Task: estimate the DFT-HSE06 result for Ti7Ni [Im-3m] (remark: without LO-TO splitting).
Answer: maximum zone-center phonon frequency (no LO-TO splitting) 232 cm⁻¹

Task: estimate the BEEF-vdW result for LaMnGe [P4/nmm] (-2% strain applied along the [001] axis).
Answer: DOS within ~0.2 eV of E_F 0.891 states/eV per atom, spin polarisation in the vicinity of the Fermi level -63.78 %, maximum local spin moment 2.176 μB, elastic strain energy 1.310 meV/atom and uniaxial stress (+ tensile, − compressive) -0.752 GPa
In experiments on unstrained LaMnGe (P4/nmm), the ordered moment is 3.58 μB (for Mn, 2 K, neutron powder diffraction).

Q: What does DFT (LDA) give for CrFe5Al2 [I4/mmm] (-1.2% strain applied along the [001] axis)?
A: The DOS within ~0.2 eV of E_F is 0.951 states/eV per atom, the spin polarisation in the vicinity of the Fermi level is 33.79 %, the maximum local spin moment is 2.078 μB, the MAE (positive for easy axis) is -0.010 meV/atom, the volumetric magnetocrystalline anisotropy K_mc (positive for easy axis, negative for easy plane) is -0.152 MJ/m³ and the orbital magnetic moment of the most magnetic element is 0.018 μB.

Task: estimate the SevenNet-0 (machine-learned potential) result for FeIrNiGa [F-43m] (remark: without LO-TO splitting).
Answer: maximum zone-center phonon frequency (no LO-TO splitting) 201 cm⁻¹

Task: estimate the DFT (LDA) result for ScPt6Ag [P4/mmm] (biaxial ε_∥ = +1.6%, (001) plane).
Answer: volume per atom 15.2 Å^3/atom

Q: What does DFT-HSE06 give for calcium pyrotantalate [Fd-3m] (biaxial ε_∥ = -1%, (001) plane)?
A: The theoretical density is 6.553 g/cm³, the mean nearest-neighbour (NN) spacing is 2.043 Å, the shortest Ta nearest-neighbour distance is 1.960 Å, the maximum first-shell bond length around tantalum is 1.970 Å and the (001) out-of-plane strain is 0.702 %.

Q: What does DFT-r2SCAN give for CrBiSe2 [R-3m]?
A: The DOS within ~0.4 eV of E_F is 0.196 states/eV per atom and the maximum local spin moment is 2.994 μB.

Task: estimate the WC result for ScPt2Au [P4/mmm].
Answer: formation enthalpy -0.95 eV per atom

Q: What does DFT-r2SCAN give for CaLaPt2Ni6B2 [P6/mmm] (biaxial ε_∥ = +2%, (0001) plane)?
A: The reflectivity at 589 nm is 54.53 %, the refractive index n (λ = 589 nm) is 3.417, the k at 589 nm is 3.248, the refractive index n (λ = 193 nm) is 1.386 and the k at 193 nm is 1.786.

Task: estimate the rev-vdW-DF2 result for ZnP2 [R3m] (remark: without LO-TO splitting).
Answer: maximum zone-center phonon frequency (no LO-TO splitting) 390 cm⁻¹

Q: What does DFT-PBEsol give for Ta3CdN [Cmcm]?
A: The DOS within ~0.2 eV of E_F is 0.412 states/eV per atom, the arithmetic mean of the Voigt and Reuss shear moduli is 89.05 GPa, the Young's modulus (Voigt–Reuss–Hill average) is 233.4 GPa, the ν_VRH is 0.310, the v_L (polycrystal) is 4.726 km/s and the transverse wave speed c_T in a polycrystalline solid is 2.478 km/s.

Q: What does DFT-PBEsol give for Ru7Al2 [P-3m1] (using the Fe7Al2 cell parameters)?
A: The DOS within ~0.2 eV of E_F is 0.824 states/eV per atom, the spin polarisation in the vicinity of the Fermi level is -4.13 % and the maximum local spin moment is 0.587 μB.

Q: What does BLYP+D3 give for CdZnSnO4 [P2/m]?
A: The calculated minimum direct energy gap is 0.883 eV.

Task: estimate the DFT-PBEsol result for CrMoPt6 [P-6m2].
Answer: Debye characteristic temperature from elastic data 305.0 K

Q: What does DFT-PBEsol give for MgMnRu4Ga2 [P4/mmm] (remark: without LO-TO splitting)?
A: The maximum zone-center phonon frequency (no LO-TO splitting) is 349 cm⁻¹.

Task: estimate the SCC-DFTB+LJ (tight binding) result for C8H10 [P21/c] (pressure: 4 GPa).
Answer: calculated energy gap 4.92 eV

Task: estimate the DFT (LDA) result for tetradymite-type Bi2Te2Se [R-3m] (-0.75% uniaxial strain along [1-100]).
Answer: elastic strain energy 0.321 meV/atom and uniaxial stress (+ tensile, − compressive) -0.437 GPa

Task: estimate the MACE-MPA-0 (machine-learned potential) result for IrPt6Ag3 [P3m1].
Answer: arithmetic mean of the Voigt and Reuss shear moduli 45.15 GPa, Young's modulus (Voigt–Reuss–Hill average) 125.1 GPa, single-crystal elastic constant C11 296.9 GPa, single-crystal elastic constant C12 161.7 GPa, single-crystal elastic constant C13 117.3 GPa and single-crystal elastic constant C33 257.6 GPa

Q: What does WC give for MgZn5Te6 [P3m1] (remark: doubtful: it includes the strain energy of another functional's geometry)?
A: The formation enthalpy is -0.45 eV per atom.

Task: estimate the DFT-r2SCAN result for LaZrPd2Ge2 [P-3m1].
Answer: DOS within ~0.2 eV of E_F 0.452 states/eV per atom

Task: estimate the DFT-HSE06 result for MgCd3SeSTe2 [Cm].
Answer: volume per atom 30.3 Å^3/atom

Task: estimate the PET-OMat-S (machine-learned potential) result for Zr6P3Se4S2 [C2/m] (remark: doubtful: it includes the strain energy of another functional's geometry).
Answer: formation enthalpy -1.42 eV per atom

Task: estimate the DFT-PBEsol result for Nb3Cu [Pm-3n] (on the lattice of Nb3Au).
Answer: B_0 138 GPa

Q: What does DFT-PBEsol give for beta-cristobalite silicon(IV) oxide [Fd-3m] (uniaxially strained by +4.5% along [111], zero transverse strain)?
A: The elastic strain energy is 25.97 meV/atom and the uniaxial stress (+ tensile, − compressive) is 10.91 GPa.

Task: estimate the GW (G₀W₀@HSE06) result for ordered Cd0.75Zn0.25S [P-43m].
Answer: calculated minimum direct energy gap 2.718 eV

Task: estimate the mBEEF result for NiSnBiSb [Pm] (remark: doubtful: it includes the strain energy of another functional's geometry).
Answer: formation enthalpy 0.15 eV per atom

Q: What does PBEsol+DMFT give for γ-MoC [P-6m2]?
A: The calculated energy gap is 0.00 eV.
In experiments on MoC (phase not stated), the band gap is 0 eV (a metal, no gap).

Q: What does DFT-r2SCAN give for chalcopyrite magnesium silicon diphosphide (-3% strain applied along the [110] axis)?
A: The effective mass of electrons is 0.34 m₀.

Q: What does evGW@r²SCAN give for GaB4N3P2 [R3m]?
A: The calculated energy gap is 1.61 eV.

Task: estimate the DFT-PBEsol result for Cu2ZnGeTe4 [Aem2].
Answer: formation enthalpy -0.15 eV per atom

Task: estimate the mBEEF result for Pb5SSe3Te [I4mm] (remark: doubtful: it includes the strain energy of another functional's geometry).
Answer: formation enthalpy -0.49 eV per atom

Task: estimate the PET-MAD-S 1.6 (machine-learned potential) result for Rb2TlAuH6 [Fm-3m].
Answer: arithmetic mean of the Voigt and Reuss shear moduli 20.39 GPa, Young's modulus (Voigt–Reuss–Hill average) 48.03 GPa, ν_VRH 0.178, v_L (polycrystal) 2.854 km/s, transverse wave speed c_T in a polycrystalline solid 1.786 km/s and Debye characteristic temperature from elastic data 237.4 K